compound & symmetry & system & functional & remark & result & lab value \\
\hline
Zr₂N₂ClBr & Pmm2, no. 25 & - & PBE+D3(BJ) & - & calculated minimum direct band gap 1.826 eV & - \\
WMoSe₄ & - & 2D slab & WC & - & calculated bandgap 1.46 eV & - \\
CdMg₅S₃Te₃ & P3m1, no. 156 & - & DFT-LDA & - & calculated density 3.661 g cm⁻³; average distance from each atom to its closest neighbor 2.531 Å; a-axis length 4.257 Å; c-axis length 20.60 Å; mean Mg-site bond distance (CN = 4) 2.582 Å & - \\
Ti₆GaBSb & P6̄, no. 174 & +0.5% uniaxial strain parallel to [0001] & MACE-MPA-0 (machine-learned potential) & - & E_strain 0.141 meV/atom; uniaxial tensile stress (negative in compression) 0.547 GPa & - \\
W5Mo & Cmmm & - & EAM (force field) & - & volume 15.8 Å3/atom & - \\
InGa₃N₃As & P3m1, no. 156 & - & DFT-LDA & - & D(E) averaged from about 0.2 eV below to about 0.2 eV above E_F 0.120 states/eV per atom & - \\
Tl₂ClBr & R3̄m, no. 166 & - & GGA-PBE & doubtful & electron band mass 0.31 m_e & - \\
WMo & Cmmm, no. 65 & under biaxial strain of +1% in the (010) plane & GGA-PBE & - & D(E) averaged from about 0.2 eV below to about 0.2 eV above E_F 0.547 states/eV per atom; average v_F 7.555 10⁵ m/s; E_strain 4.248 meV/atom; mean in-plane stress (negative in compression) 4.451 GPa & - \\
PbBr2 & - & sheet & r²SCAN & - & average in-plane Young's modulus Y_2D 14.89 N/m & - \\
Co₃PdSi₄ & R3, no. 146 & - & GGA-PBE & - & formation energy from the elements -0.49 eV atom⁻¹ & - \\
ZrGa2-type TiAl₂ & - & - & optB88-vdW & - & volume 16.0 Å3/atom & volume = 16.09 Å³/atom (diffraction) \\
TaHf5 & P-62m & on the lattice of ScHf5 & LDA (VWN) & - & D(E) averaged from about 0.2 eV below to about 0.2 eV above E_F 1.228 states/eV per atom & - \\